Within r²SCAN+rVV10, monoclinic SrRaCs2I6 (P2_1/c) is found to have a formation enthalpy of -1.89 eV atom⁻¹.
Cs2CaVCl6 (Fm-3m) was studied in PBE, where its magnetization M equals 0.00 μB/atom.
Within r²SCAN+rVV10, orthorhombic ReBaO4Cl (Pmn2_1) is found to have a volume of 18.1 Å3/atom.
orthorhombic MgO2H2 (Pmn2_1) was studied in r²SCAN+rVV10, where its theoretical Eg^dir equals 5.18 eV.
rhombohedral CdPoO3 (R3c) was studied in PBEsol, where its volume equals 14.7 Å3/atom.
Within PBE, cubic AlOsLiSi (F-43m) is found to have a theoretical energy gap of 0.00 eV.
triclinic Rh2K9O9 (P1) was studied in r²SCAN, where its volume equals 18.9 Å3/atom.
Within r²SCAN+rVV10, tetragonal FeLiAs (P4/nmm) is found to have a volume of 15.5 Å3/atom. Experimentally, it has a volume of 14.94 Å³/atom (100 K, diffraction).
Within PBE, hexagonal ScTeCl (P6_3mc) is found to have a crystallographic density Dx of 3.52 g/cm^3, an energy above the lowest-energy combination of other phases of 79 meV atom⁻¹ and a cohesive energy (E_coh) of 4.23 eV atom⁻¹.
Within r²SCAN, hexagonal CuRbTe (P6_3/mmc) is found to have a crystallographic density Dx of 4.95 g/cm^3 and a cohesive energy (E_coh) of 3.00 eV atom⁻¹.
orthorhombic Ti2ZrO (Cmmm) was studied in r²SCAN, where its volume equals 14.8 Å3/atom.
LT-NiMg2H4 was studied in r²SCAN+rVV10, where its crystallographic density Dx equals 2.80 g/cm^3 and its cohesive energy (E_coh) equals 2.86 eV atom⁻¹. In experiments on it, the density is 2.685 g/cm³.
monoclinic NiLiO2 (Cc) was studied in r²SCAN, where its maximum spin polarization of the current over all directions equals 0.0 %, its largest altermagnetic band splitting equals 0.00 eV, its average AM spin splitting equals 0.000 eV and its altermagnetic (AM) stabilisation energy ΔE = min(E_non-AM) − min(EAM) equals -1.8 meV per magnetic atom.
Within QSGW, beta-B2O3 (Cmc21) is found to have a theoretical energy gap of 13.49 eV. Measurements on B2O3 (amorphous) find an optical gap of 7.2 eV.
tetragonal Fe10Zr10Si10H9 (P-4) was studied in PBEsol, where its magnetization M equals 0.02 μB/atom.
tetragonal FeZnI2F2 (I4_122) was studied in r²SCAN+U, where its crystallographic density Dx equals 5.30 g/cm^3 and its energy above the lowest-energy combination of other phases equals 165 meV atom⁻¹.